DFT results

Q: What does DFT-LDA give for the point defect Sb_Te (site 3 of 4) in MoTe2 (P21/m) (1 in 16)?
A: The density of states within about 0.4 eV of the Fermi level is 0.360 states/eV per atom.

Task: estimate the HSE06 hybrid DFT result for the (110) surface of SrCa (P4/mmm) (14.4 Å film).
Answer: work function 2.59 eV

Q: What does DFT (PBEsol) give for the neutral point defect Se_S (site 3 of 3) in a sheet of W2S3Se (36-atom cell) (remark: doubtful)?
A: The ionization energy is 5.34 eV.

Q: What does DFT (PBEsol) give for the neutral point defect V_O (3-fold site) in Ta2LiKO6 (R3) (30-atom cell) (remark: doubtful: the moment doesn't fit the electron count, so bands are partly filled on this k-mesh)?
A: The net spin moment of the cell is 0.912 μB and the largest spin moment on one atom is 0.149 μB.

Q: What does PBEsol+D3(BJ) give for a two-dimensional structure of Ga8Se5TeS2?
A: The calculated band gap is 1.71 eV.

Task: estimate the DFT (PBEsol) result for the (11-20) surface of CsCd4As3 (R-3m) (4.5 Å film).
Answer: surface energy 0.37 J/m2

Q: What does DFT-LDA give for the neutral point defect N_C in Ti2CN (R-3m) (under +1.5% of biaxial strain in the (0001) plane ({111} on the underlying cubic axes), 28-atom cell)?
A: The density of states within about 0.4 eV of the Fermi level is 0.326 states/eV per atom.

Q: What does DFT-LDA give for MnP2GeSe6 (C2) (remark: doubtful: it includes the strain energy of another functional's geometry)?
A: The energy of formation is -0.12 eV/atom.

Q: What does DFT (PBE) give for the (0001) surface of hexagonal Gd2O3 (P-3m1) (6.0 Å film)?
A: The ionization energy is 5.86 eV.

Task: estimate the DFT (PBEsol) result for Bi3SbSe2Te4 (Cm).
Answer: calculated smallest direct gap 0.240 eV

Q: What does r2SCAN meta-GGA give for Hf5CPN3 (Cm)?
A: The energy of formation is -1.54 eV/atom.

Task: estimate the AM05 result for the point defect Cu_Ni (next to 8 Ni and 4 Pt) in Ni3Pt (Cmmm) (16.7% Cu).
Answer: density of states within about 0.4 eV of the Fermi level 1.446 states/eV per atom, spin polarisation near the Fermi level -46.63 % and largest spin moment on one atom 0.706 μB

Q: What does DFT (PBEsol) give for the (100) surface plane of PdTiSi2 (Pmn21) (5.9 Å film)?
A: The density of states within about 0.2 eV of the Fermi level is 0.649 states/eV per atom.

Task: estimate the PET-OMAD-S+D3(BJ) (machine-learned potential) result for PtSnS4 (P2/m).
Answer: lowest optical phonon at the zone centre (negative if imaginary) 97.29 cm⁻¹

Q: What does PET-OMAD-S (machine-learned potential) give for the (11-20) surface plane of Ga2InP2Sb (P3m1) (6.1 Å film)?
A: The surface energy is 0.52 J/m2.

Experiment gives Ni2NdSi2 (I4/mmm) a = 4.019, c = 9.577 Å (diffraction).
Task: estimate the DFT (PBEsol) result for Ni2NdSi2 (I4/mmm).
Answer: lattice constant a 3.965 Å, lattice constant c 9.606 Å, density 6.990 g/cm³, mean distance to the nearest neighbour 2.452 Å and shortest distance between two atoms 2.299 Å